First-principles data

We ran HSE06@PBE on Te-site S (next to 3 W) in WMoSe$_2$Te$_2$ (P3m1) (on 1 of 8 sublattice sites) and found that its computed largest eigenvalue gap in the neighborhood of the Fermi level is 0.952 eV and its computed HOMO-LUMO gap is 0.952 eV. When N-site O in HfZrN (Pmn2$_1$) (on 1 of 8 sublattice sites) is calculated with DFT (PBEsol), the electronic density of states near the Fermi level (within about 0.4 eV) is 0.452 states/eV per atom. When the (110) face of HfZrO$_4$ (I4$_1$/a) (5.3 Å thick film) is calculated with DFT (PBE), the specific surface energy is 1.60 J m⁻². When Ti$_5$AlI$_2$ (I4/mmm) is calculated with PBE+D3(BJ), the cell length a is 3.912 angstrom, the lattice parameter c is 22.01 angstrom, the density ρ is 5.127 g/cm^3, the nearest-neighbor distance averaged over all atoms is 2.793 angstrom and the mean interlayer distance is 11.01 angstrom. When TaNbRu$_2$ (P2/m) is calculated with DFT (PBEsol), the V/N is 15.5 Å^3/atom. We ran DFT (PBE) on Sc$_3$Al$_2$N$_5$ (C2/m) and found that its minimum nearest-neighbour distance is 2.025 angstrom. When the (100) surface of Mg2Hg (Pnma) (12.2 Å film) is calculated with DFT (PBEsol), the specific surface energy is 0.75 J m⁻². When InGaO3 (R3c) is calculated with SCAN, the computed energy band gap is 2.30 eV. In experiments on InGaO3 (β-Ga2O3 type, C2/m), the band gap is 3.3 eV (approximate). We ran DFT (PBE) on the (001) face of monoclinic Ag$_2$CO$_3$ (15.0 Å thick film) and found that its CBM depth below vacuum is 5.30 eV. We ran DFT (PBEsol) on neutral antisite Al on the In sublattice in MgInAlO$_4$ (Imma) (28-atom simulation cell) and found that its computed largest eigenvalue gap in the neighborhood of the Fermi level is 2.798 eV and its computed HOMO-LUMO gap is 2.798 eV. When a 2D sheet of Bi$_4$SSe$_5$ is calculated with DFT (PBEsol) (remark: doubtful), the IP is 5.94 eV. We ran optB88-vdW on a sheet of 1T-Nb2CS2 (P-3m1) (2 layers) and found that its computed energy band gap is 0.00 eV. In experiments on bulk Nb2CS2 (MXene), the band gap is 0 eV (a metal, no gap). When the (100) face of perovskite BaZrS$_3$ (14.2 Å thick film) is calculated with HSE06@PBE, the CBM depth below vacuum is 4.15 eV. We ran MACE-MPA-0 (machine-learned potential) on the (100) face of Al$_2$PAs (Pmn2$_1$) (7.9 Å thick film) and found that its specific surface energy is 0.72 J m⁻². When the (10-10) surface of CsCdBr3 (P63/mmc) (6.6 Å film) is calculated with PBE0@PBE, the computed energy band gap is 5.11 eV. In the lab, bulk CsCdBr3 (P63/mmc) shows an optical gap of 4.1 eV (experimental value quoted from earlier work). We ran DFT (PBEsol) on Co3Ag3Sn2 (Pmm2) and found that its density ρ is 9.965 g/cm^3, its nearest-neighbor distance averaged over all atoms is 2.635 angstrom, its cell length a is 4.515 angstrom, its lattice constant b is 5.670 angstrom, its lattice parameter c is 4.803 angstrom and its mean Ag–neighbor distance (12 nearest neighbors) is 2.806 angstrom. We ran DFT (PBEsol) on Mn substituting for Fe in Fe2B (I4/mcm) (25% Mn) and found that its electronic density of states near the Fermi level (within about 0.4 eV) is 0.969 states/eV per atom, its degree of spin polarisation around E$_F$ is 9.90 % and its maximum site-projected spin moment is 1.591 Bohr magnetons. We ran r2SCAN meta-GGA on a 2D sheet of Zr$_2$Pt$_2$SeS$_7$ and found that its nearest-neighbor distance averaged over all atoms is 2.437 angstrom, its thickness excluding van der Waals radii is 3.130 angstrom, its cell length a is 7.250 angstrom, its lattice constant b is 12.02 angstrom, its mean Pt–neighbor distance (6 nearest neighbors) is 2.447 angstrom and its mean Zr–neighbor distance (6 nearest neighbors) is 2.578 angstrom. When In$_4$PAs$_2$Sb (Pmm2) is calculated with DFT (PBE), the cell length a is 4.409 angstrom, the lattice constant b is 8.852 angstrom and the lattice parameter c is 6.224 angstrom. When Te-site Sb (6-fold site) in a sheet of Bi$_2$Te$_3$ (on 1 of 21 sublattice sites) is calculated with PET-OMat-S (machine-learned potential), the substitution energy is 1.10 eV. When the (10$\bar{1}$0) face of wurtzite HgTe (P6$_3$mc) (8.0 Å thick film) is calculated with DFT (PBEsol), the nearest-neighbor distance averaged over all atoms is 2.752 angstrom, the extent of the slab's atomic coordinates along the surface normal is 5.786 angstrom and the minimum nearest-neighbour distance is 2.712 angstrom. We ran DFT (PBEsol) on In-site Ge in InGaAlP$_3$ (P3m1) (on 1 of 4 sublattice sites) (remark: doubtful) and found that its total spin magnetic moment of the cell is 0.000 Bohr magnetons and its maximum site-projected spin moment is 0.000 Bohr magnetons. When Zn-site Al in ZnSiN$_2$ (P3m1) (on 1 of 9 sublattice sites) is calculated with DFT-LDA, the computed largest eigenvalue gap in the neighborhood of the Fermi level is 1.173 eV and the computed HOMO-LUMO gap is 0.000 eV. We ran DFT (PBEsol) on NbHf$_2$VO$_8$ (C222) and found that its density ρ is 6.739 g/cm^3, its nearest-neighbor distance averaged over all atoms is 1.994 angstrom, its cell length a is 5.539 angstrom, its lattice constant b is 10.10 angstrom, its lattice parameter c is 5.537 angstrom and its mean Hf–neighbor distance (6 nearest neighbors) is 2.060 angstrom. We ran DFT (PBE) on CrCTe (Pmn2$_1$) and found that its electronic density of states near the Fermi level (within about 0.4 eV) is 0.403 states/eV per atom, its degree of spin polarisation around E$_F$ is 50.80 % and its maximum site-projected spin moment is 2.005 Bohr magnetons. When a neutral Ti vacancy (site 4 of 4) in Ti6CN5 (Cmmm) (24-atom cell, from the pure elements) is calculated with PET-OMAD-S (machine-learned potential), the E$_f$ is 4.98 eV. We ran DFT (PBEsol) on N-site C (site 8 of 8) in Si$_5$GeN$_8$ (Cc) (on 1 of 16 sublattice sites) and found that its computed largest eigenvalue gap in the neighborhood of the Fermi level is 2.870 eV and its computed HOMO-LUMO gap is 0.512 eV. We ran DFT (PBE) on Al$_2$NP (P3m1) and found that its cell length a is 3.489 angstrom, its lattice parameter c is 5.793 angstrom, its density ρ is 2.691 g/cm^3, its nearest-neighbor distance averaged over all atoms is 2.038 angstrom and its minimum nearest-neighbour distance is 1.909 angstrom. We ran r2SCAN meta-GGA on the (110) face of zinc-blende AlAs (F$\bar{4}$3m) (10.1 Å thick film) (remark: doubtful: it includes the strain energy of another functional's geometry) and found that its specific surface energy is 0.86 J m⁻². When the (11$\bar{2}$0) face of Sn$_2$GeSi (P3m1) (6.4 Å slab, dangling bonds saturated with H) is calculated with DFT-LDA, the IP is 5.04 eV. When Hf$_6$O (P$\bar{3}$1c) is calculated with AM05, the electronic density of states near the Fermi level (within about 0.4 eV) is 0.597 states/eV per atom. We ran DFT-LDA on the (100) face of GaAlAs$_2$ (Pmn2$_1$) (8.1 Å thick film) and found that its IP is 5.51 eV.